{"formula": "AsBiCaO6", "sg": "P312", "case": "+0.5% biaxial strain in the (11-20) plane", "xc": "HSE06", "calculated electronic band gap [eV]": 3.25}
{"formula": "F6In2Ti", "sg": "C2/m", "xc": "r2SCAN", "remark": "doubtful: it relaxed to a cell whose proportions differ from the given one's by over 8%", "E_form [eV/atom]": -2.90}
{"formula": "CrMo2O6Ta", "sg": "R3", "xc": "r2SCAN", "remark": "doubtful", "min. optical phonon freq. at Γ (imag. as negative) [cm^-1]": -36.16}
{"formula": "Föppl-structure LiO", "case": "-0.8% biaxial strain in the (10-10) plane", "expt.": "unstrained LiO (P63/mmc): optical gap 3.0 eV (powder, 295 K, UV/Vis diffuse reflectance)", "xc": "DD-PBE0", "calculated minimum direct band gap [eV]": 5.884}
{"formula": "IrMnRhSn", "sg": "Pmmm", "case": "on the lattice of MnCoIrSn", "xc": "MACE-MPA-0 (machine-learned potential)", "min. optical phonon freq. at Γ (imag. as negative) [cm^-1]": 122.9}
{"formula": "ZrMo2O8", "sg": "Pmn21", "case": "+0.8% biaxial strain in the (001) plane", "xc": "r2SCAN", "calculated minimum direct band gap [eV]": 3.793}
{"formula": "As2LuNaO7", "sg": "C2", "case": "on the lattice of NaScAs2O7", "xc": "WC", "calculated electronic band gap [eV]": 3.19}
{"formula": "BaCaCu", "sg": "I4mm", "xc": "PBEsol", "average DOS within approximately ±0.2 eV of the Fermi level [states/eV per atom]": 1.021, "mean Fermi velocity ⟨vF⟩ [10⁵ m/s]": 3.321, "G_Hill [GPa]": 12.41, "Young's modulus (Voigt–Reuss–Hill average) [GPa]": 31.22, "C11 [GPa]": 44.61, "C12 [GPa]": 12.26}
{"formula": "Ca3Li2P4Zn2", "sg": "P-3m1", "xc": "PET-OMat-S (machine-learned potential)", "remark": "without LO-TO splitting", "highest optical phonon frequency at Γ [cm^-1]": 493}
{"formula": "CdSe2Te3Zn4", "sg": "R3m", "case": "+2% uniaxial strain along [1-100], other dimensions held", "xc": "r2SCAN", "total energy per atom referenced to zero strain [meV per atom]": 2.836, "uniaxial stress σ (positive in tension) [GPa]": 1.624}
{"formula": "GePb6Sn5", "sg": "P3m1", "xc": "MS-B86bl", "average DOS within approximately ±0.4 eV of the Fermi level [states/eV per atom]": 0.260}
{"formula": "Be2SSe3TeZn3", "sg": "Cm", "xc": "r2SCAN", "mh* (harmonic average over directions) [m_e]": 0.346}
{"formula": "CoNi8", "sg": "I4/mmm", "xc": "r2SCAN+rVV10", "average volume per atom [A^3/atom]": 10.4}
{"formula": "NbSnPt2Se8", "sg": "P2/m", "xc": "r2SCAN+rVV10", "average DOS within approximately ±0.4 eV of the Fermi level [states/eV per atom]": 0.272}
{"formula": "Ni7Rh", "sg": "Fm-3m", "xc": "rSCAN", "calculated electronic band gap [eV]": 0.00}
{"formula": "C3FN", "sg": "P2_1/m", "xc": "r2SCAN+rVV10+SOC", "E_form [eV/atom]": 0.42}